Calculated properties

In2SbP (I-42d) / HSE06+D3 / ΔE_f -0.19 eV/atom
SrSm2FeS5 (strontium samarium iron sulfide) (I4/mcm), (112) facet / r2SCAN / surface formation energy 0.57 J/m²
Ca3Ni4Ge4 (calcium nickel germanide) (Immm), (100) facet / r2SCAN (remark: on the Ca side of (100), next to Ca and Ni) / activation barrier E_a for dissociative adsorption of H2(g) calculated with the r2SCAN functional 0.08 eV / r2SCAN dissociative adsorption energy of H2 (adjacent fragments) -1.23 eV
Na4Ba3As4 (Immm) / r2SCAN+rVV10 / ΔE_f -0.98 eV/atom
Ta4VSi3 (I4/mcm) / r2SCAN / shear modulus μ 126 GPa / E 318 GPa
AgCuZnGeSe4 (I-4) / r2SCAN+rVV10 / shear modulus μ 22 GPa / E 60 GPa
ferberite (FeWO4) (P2/c), (010) surface / HSE06, as a correction to r2SCAN+rVV10 / HSE06 ionization potential 5.37 eV / electron affinity χ of the lowest-energy surface calculated with HSE06 3.36 eV
La2ZrO5 (lanthanum zirconium oxide) (C2/c) / r2SCAN / net spin moment 0.00 μB per atom
Fe2(CH4N2S)2(NO)4(S2O3) (P-1) / HSE06 / calculated min. direct gap 3.33 eV
Ti3O (titanium oxide) (Cmmm), spin-paired calculation / r2SCAN / ΔE_f -1.53 eV/atom
Ca3Cu3Ga8 intermetallic (Immm), (130) facet / r2SCAN / surface formation energy 1.01 J/m²
Ba4HfTi3O12 (barium hafnium titanium oxide) (I4mm) / r2SCAN / ΔE_f -3.46 eV/atom
Pb3Zn3V2TeO14 (P321) / r2SCAN / net spin moment 0.00 μB per atom
Zr4GaC2 (zirconium gallium carbide) (Cmcm), isolated Si solute atom / r2SCAN / ΔH_sol(Si on C site) -0.12 eV / solution energy of Si on the C site at saturation 1.72 eV / misfit volume of substitutional silicon on the carbon sublattice 14.5 Å³
Ag2In2GeSe6 (Cc) / G0W0 with spin-orbit coupling / calculated band gap E_g 1.49 eV; vs observed: optical gap = 1.59 eV (single crystal, 200 K)
paraelectric BaAl2O4 / HSE06 / calculated band gap E_g 5.61 eV; vs observed: BaAl2O4 (P63): optical gap = 6.5 eV (roughly, at 10 K, by ultraviolet excitation spectroscopy, on a powder)
Hf3OsCu2 intermetallic (P-3m1) / PBEsol / average volume per atom 16.6 A^3/atom
Ti5CuSn3 (P63/mcm) / r2SCAN+rVV10 / maximum magnetic moment on an individual atom 0.63 μ_B / net magnetization 0.17 T / modulus of the electron spin polarization P(E_F) 9 % / energetic preference for ferromagnetism over the lowest-lying alternative ordering 6 meV per magnetic atom
Y3Pt5Cu2 intermetallic (P4/mbm) / r2SCAN / calculated band gap E_g 0.00 eV
Sm2In3Sn3 intermetallic (Pmmm) / r2SCAN+rVV10 / elongation of the Wulff shape 1.01 / ECS flatness 1.01 / weighted surface energy of the Wulff shape 0.77 J/m² / energy of formation for a particle 5 nanometres in size -0.417 eV/atom / equilibrium crystal shape (ECS) sphericity Ψ 0.91
AgZn2BO4 (I-42m) / r2SCAN+rVV10 / self-trapped hole level depth 1.17 eV / self-trapping energy E_ST of a hole 0.41 eV
GaAlO3 (gallium aluminum oxide) (Pna2_1) / HSE06 / calculated min. direct gap 5.45 eV / calculated electronic band gap E_g with SOC included 5.45 eV; vs observed: GaAlO3 (alloy, R-3c): band gap = 6.45 eV (film, XPS energy-loss onset)
Ba4GaGe3 (Pmm2) / r2SCAN (remark: the magnetic order is undecided) / net spin moment 0.07 μB per atom
NaNd(CO3)2 (Pmc2_1) / G0W0 with the Bethe-Salpeter equation (from r2SCAN) (remark: 4f levels left out) / calculated G0W0+BSE optical gap 5.89 eV / lowest zero-momentum exciton energy E_X (G0W0/BSE) 5.91 eV / calculated excitonic binding energy entering the optical bandgap 1.46 eV